Calculated properties

We ran DFT-HSE06 on diamond-cubic Ge (space group Fd-3m) (on the r2SCAN structure) and found that its calculated band gap is 0.77 eV.

As measured, RuAs2 (Pnnm) has a = 5.428, b = 6.183, c = 2.969 Å (diffraction, on the paper's own axes). When marcasite-type ruthenium diarsenide (space group Pnnm, no. 58) is calculated with LAK, the lattice constant a is 5.493 Å, the lattice constant b is 6.302 Å and the lattice constant c is 3.042 Å.

When monoclinic Tl3CuNb2Se12 (space group P2_1/c, no. 14) is calculated with DFT-HSE06 (remark: it relaxed far from the starting structure), the lattice constant a is 9.958 Å, the lattice constant b is 13.905 Å, the lattice constant c is 17.219 Å and the cell angle β is 119.09 degrees.

In experiments on Ba3Ta2Se9 (P21/c), the band gap is 1.6 eV (monoclinic Ba3TM2Se9 type, powder, 298 K, UV-vis diffuse reflectance). We ran HSE06, corrected for spin-orbit coupling on monoclinic Ba3Ta2Se9 (space group P2_1/c, no. 14) and found that its calculated band gap is 1.87 eV.